Simulation summary

HSE06 gives MnMoO4 in Cm a cell volume per atom of 12.1 Å³/atom. Experiment gives MnMoO4 (C2/m) a volume of 14.23 Å³/atom (diffraction).

r²SCAN predicts that Mg7In3Si in P-6m2 has a total magnetic moment per atom of 0.00 μ_B/atom.

r²SCAN predicts that Ge2ON2 in P6_3/m has a compression modulus of 95 GPa.

r2SCAN+rVV10 predicts that WMoS4 in Pmmn (temperature: 300) has a phonon thermal conductivity along the c axis at 300 K from r2SCAN Boltzmann transport calculations of 72.83 W/m·K and an increase in lattice thermal conductivity on isotopic purification at 300 K (dispersion-corrected r2SCAN) of 11.6 %.

r²SCAN gives LuZrHgTl5 in P4/mmm a cell volume per atom of 24.5 Å³/atom.

HSE06 predicts that Ag3TaSe2S2 in Pmn2_1 has a highest Γ-point phonon frequency without LO–TO splitting (HSE06) of 411 cm-1, a HSE06 IIR of the most intense line of 657 km/mol per formula unit, a HSE06 total integrated infrared absorption intensity per unit volume of 8.19 km/mol per Å³, a fraction of the total IR intensity in the strongest line (HSE06) of 39 % and a strongest IR-active phonon frequency from the HSE06 hybrid functional of 379 cm-1.

r2SCAN+DMFT at 600 K with no U on the anions gives HgNiMn2O6 in R3 an E(α = 5 μm⁻¹) in DMFT (insulator) of 1.8 eV, a DMFT-calculated solar absorptivity at a film thickness of 200 nm of 44 %, a DMFT absorption coefficient at 633 nm of 8.5 per μm, a DMFT-calculated reflectivity R at λ = 633 nm of 26 % and a paramagnetic-phase gap from DMFT optics of 1.7 eV.

r²SCAN gives BaCu2Zn9 in I41/amd a cell volume per atom of 16.1 Å³/atom.

r2SCAN+rVV10 gives Sb8O8BrCl3F4 in P1 a compression modulus of 24 GPa.

r²SCAN predicts that Mn3B4 in Immm has a cell volume per atom of 8.1 Å³/atom. Experimentally, it has a volume of 8.24 Å³/atom (diffraction).

HSE06 predicts that HgGa2SiP4 in I-4 has a calculated energy band gap of 1.75 eV.

r2SCAN+rVV10 gives CsNdO2 in P6_3/mmc (temperature: 300) a r2SCAN Boltzmann-transport lattice thermal conductivity κl along the best-conducting direction at 300 K of 7.40 W/m·K, a lattice contribution to the thermal conductivity at 300 K (directional average, single isotope per element, r2SCAN + BTE) of 6.47 W/m·K, a four-phonon scattering fraction for heat-carrying modes at 300 K from the Boltzmann transport equation with r2SCAN of 10.0 %, a Λ50 at 300 K (phonon BTE, r2SCAN) of 18.7 nm, a BTE-calculated LTC along the a axis at 300 K using r2SCAN of 7.40 W/m·K and a component of the lattice thermal conductivity tensor along b at 300 K (DFT-r2SCAN, BTE) of 7.40 W/m·K.

r²SCAN predicts that BaHfN2 in P4/nmm has a modulus of rigidity of 45 GPa and a modulus of elasticity of 119 GPa.

r2SCAN+rVV10 gives SnSeS in P-3m1 (temperature: 300) a κ_lat along the highest-conductivity axis (T = 300 K, r2SCAN+rVV10) of 11.8 W/m·K, a lattice contribution to the thermal conductivity at 300 K (directional average, single isotope per element, r2SCAN + BTE) of 8.35 W/m·K, a four-phonon scattering fraction for heat-carrying modes at 300 K from the Boltzmann transport equation with r2SCAN of 4.6 %, a Λ50 at 300 K (phonon BTE, r2SCAN) of 43.2 nm, a BTE-calculated LTC along the a axis at 300 K using r2SCAN of 11.85 W/m·K and a component of the lattice thermal conductivity tensor along b at 300 K (DFT-r2SCAN, BTE) of 11.85 W/m·K.

r2SCAN+rVV10 predicts that K2(NO3)(N3) in Amm2 has a cell volume per atom of 15.9 Å³/atom.

r²SCAN predicts that Ni2Ir2Pt in I4/mmm has a modulus of rigidity of 134 GPa and a modulus of elasticity of 345 GPa.

HSE06 predicts that aluminum arsenate in Cmmm (wavelength: 589) has an index of refraction at λ = 589 nm (HSE06) of 1.87 and a HSE06 birefringence at 589 nm of 0.092.

derived from AMSET without the carriers' screening of phonons (r2SCAN's bands fitted to HSE06's, with spin-orbit coupling), and from the phonons' Boltzmann equation (r2SCAN+rVV10) predicts that Ag2ZnGeTe4 in I-4 (temperature: 300) has a peak n-type ZT at 600 K with the lattice thermal conductivity scaled from 300 K of 1.15.

r2SCAN+U gives La3Mo2O10 in P1 a modulus of rigidity of 48 GPa and a modulus of elasticity of 124 GPa.

GGA-PBEsol gives Li2PdO2 in Immm a cell volume per atom of 10.2 Å³/atom. Experimentally, it has a volume of 10.41 Å³/atom (diffraction).

PBEsol, with HSE06's band energies gives beryllium diphosphide in P2_1/c (carriers: electrons) (remark: not converged) a μe (best axis, full e–ph matrix elements) of 870 cm²/Vs.

r2SCAN with the gap of HSE06, with independent particles predicts that SrMgNiH4 in P2_13 has an Im(ñ) of the film at 193 nm of 0.53 and a real part of the film's complex refractive index at 193 nm of 1.93.

r²SCAN predicts that Al2SiO4F2 in P4_2/mnm has a modulus of rigidity of 146 GPa and a modulus of elasticity of 360 GPa. In experiments on Al2SiO4F2 (topaz, Pnma), the Young's modulus is 300 GPa.

HSE06 gives Ca2PbS3 in Cmcm (carriers: both) a minimum direct CB1–CB2 splitting near the CBM (HSE06, up to 5 eV) of 0.00 eV, a HSE06 hole effective mass along the lightest direction of 0.12 m₀, a valence-band DOS effective mass md* from HSE06 of 1.12 m₀, an assured hole density-of-states effective mass (HSE06) of 1.12 m₀, a valence-band Nv*K* at the HSE06 level of 14.5 and an assured hole complexity factor calculated with the HSE06 hybrid functional of 14.5.

r²SCAN gives BSO4F in P3 a mass density of 2.41 g/cm³, a ΔE vs. competing phases of 26 meV per atom and a cohesive energy per atom of 4.90 eV atom⁻¹.

HSE06 predicts that MnTiO4 in Cmmm has a calculated smallest valence-to-conduction band separation at the same k-point of 1.74 eV.

r²SCAN gives CsCuPTeSe2 in P2_1/c a cell volume per atom of 31.9 Å³/atom.

r2SCAN+rVV10 gives HgZnTe2 in Pna2_1 a cell volume per atom of 31.2 Å³/atom.

r2SCAN with the gap of HSE06, with independent particles gives AgCuO2 in C2/m (gap: HSE06, wavelength: 365, period: 100, width: 30, height: 150) a real part of the film's complex refractive index at 365 nm of 2.62 and an Im(ñ) of the film at 365 nm of 1.41.

perturbation theory (r2SCAN) gives AgCuWTe4 in I222 (temperature: 600, bands: hse06, carriers: holes, doping: 19) an electronic relative permittivity εel provided to AMSET of 8.8.

r2SCAN+rVV10 predicts that germanium telluride in P6_3mc has a mass density of 5.86 g/cm³, a ΔE vs. competing phases of -39 meV per atom, a cohesive energy per atom of 3.35 eV atom⁻¹ and a density of states at the Fermi level of 0.04 per eV per atom. Experiment gives GeTe (R3m) a cohesive energy of 3.05 eV per atom (heats of formation). Experiment gives GeTe (rhombohedral, low-temperature, R3m) a density of 6.2 g/cm³ (experimental density).

r²SCAN predicts that hafnium titanate in Pnc2 has an E_form of -3.54 eV atom⁻¹. As measured, HfTiO4 (orthorhombic alpha-PbO2 type, disordered, Pbcn) has a formation enthalpy of -2034 kJ/mol (powder, 298 K, oxide-melt solution calorimetry with tabulated oxide enthalpies).